hybrid DFT (HSE06) predicts that Sn3Ge(HPO3)4 (P1, no. 1) has a calculated band gap of 4.42 eV.
HSEsol predicts that AgMgInS3 (Cc, no. 9) has a calculated band gap of 2.29 eV.
hybrid DFT (HSE06) gives ZnNiP2S6 (Cc, no. 9) a calculated band gap of 2.76 eV.
hybrid DFT (HSE06) gives SrCd3B8O16 (P63, no. 173) a calculated band gap of 5.52 eV.
DFT (r2SCAN) predicts that Fe4CoSb4 (I4/m, no. 87) has a calculated band gap of 0.00 eV.
DFT (r2SCAN) gives BeAl2SiAs4 (I-4) a calculated band gap of 1.50 eV.
hybrid DFT (HSE06) gives Sr3Cr4P4 (I4/mmm, no. 139) a calculated band gap of 0.00 eV.
hybrid DFT (HSE06) predicts that AlVO4 (P3121, no. 152) has a calculated band gap of 5.22 eV.
hybrid DFT (HSE06) gives Er10ZrCoNi7Bi11 (P1, no. 1) (remark: 4f levels left out) a calculated band gap of 0.00 eV.
hybrid DFT (HSE06) predicts that Na2BaCuGaSi3 (Pmn21, no. 31) has a calculated band gap of 0.77 eV.
DFT (r2SCAN) predicts that Li4ScHf2N5 (P21/m, no. 11) has a calculated band gap of 1.41 eV.
Measurements on Bi12GeO20 (I23) find a band gap of 3.25 eV (optical). hybrid DFT (HSE06) gives Bi12GeO20 (I23, no. 197) a calculated band gap of 3.62 eV.